DFT results

Task: estimate the r²SCAN result for Hg3Cd3STe5 (Pmmm, no. 47).
Answer: density of states within about 0.4 eV of the Fermi level 0.315 states/eV per atom

Task: estimate the r²SCAN result for ordered PbTi0.5Zr0.5O3 (P4/mmm, no. 123).
Answer: calculated band gap 2.03 eV

Q: What does PBE give for Li4Cu2GeSb (P-4m2, no. 115) (+2.4% (100) biaxial strain)?
A: The lattice constant c is 6.380 Å, the density is 4.793 g/cm³, the mean distance to the nearest neighbour is 2.629 Å, the shortest distance from Ge to its first shell of neighbours is 2.577 Å, the longest distance from Ge to its first shell of neighbours is 2.654 Å and the strain normal to the (100) plane is -0.867 %.

Task: estimate the LDA result for Cu3Au-type PdAu3.
Answer: formation energy -0.07 eV/atom
As measured, PdAu3 (alloy, Fm-3m) has a formation enthalpy of -32 kJ/mol (298 K, direct reaction calorimetry).

Task: estimate the r²SCAN result for TlPbI2Br (P4/mmm, no. 123) (6 GPa).
Answer: calculated band gap 0.28 eV

Q: What does PBE give for CuSnO2 (I4mm, no. 107) (remark: doubtful)?
A: The largest spin moment on one atom is 0.131 μB.

Task: estimate the GFN1-xTB (tight binding) result for SiSn (P-3m1).
Answer: volume 26.4 Å³/atom

Task: estimate the PBE result for NdNi6Cu3Zn2 (P63/mmc, no. 194).
Answer: volume 13.5 Å³/atom

Q: What does PET-MAD-S 1.6 (machine-learned potential) give for a two-dimensional structure of HfSnS4 (remark: without LO-TO splitting)?
A: The highest zone-center phonon frequency is 343 cm-1.

Q: What does rigid-ion Morse (force field) give for Mg2Zn5O7 (R3m, no. 160) (+1% (10-10) biaxial strain)?
A: The energy relative to the unstrained cell is 1.241 meV/atom and the mean in-plane stress, positive in tension is 1.683 GPa.

Task: estimate the PET-OMAD-S (machine-learned potential) result for geikielite (MgTiO3) (R-3) (-2% biaxial strain in the (0001) plane).
Answer: volume 9.9 Å³/atom
In the lab, unstrained MgTiO3 (R-3) shows a volume of 10.26 Å³/atom (diffraction).

Q: What does LDA give for Na2CaSnO4 (C2/m, no. 12) (+1.6% biaxial strain parallel to (010), zero out-of-plane strain)?
A: The mean in-plane stress, positive in tension is 2.976 GPa.

Q: What does r²SCAN give for K2CO3 (P63/mmc)?
A: The volume is 16.2 Å³/atom.
Measurements on K2CO3 (P21/c) find a volume of 15.66 Å³/atom (diffraction).

Q: What does LDA (VWN) give for TiSnTaS6 (P3m1, no. 156) (-1% (0001) biaxial strain)?
A: The density of states within about 0.2 eV of the Fermi level is 0.271 states/eV per atom.

Q: What does PBEsol give for MnSi (P63/mmc, no. 194) (starting from the NiAs-type structure)?
A: The volume is 11.3 Å³/atom.
Experimentally, MnSi (P213) has a volume of 11.82 Å³/atom (diffraction).

Q: What does SevenNet-l3i5 (machine-learned potential) give for CdZn3S2Se2 (P3m1) (-3.6% biaxial strain in the (0001) plane)?
A: The energy relative to the unstrained cell is 20.37 meV/atom and the mean in-plane stress, positive in tension is -4.073 GPa.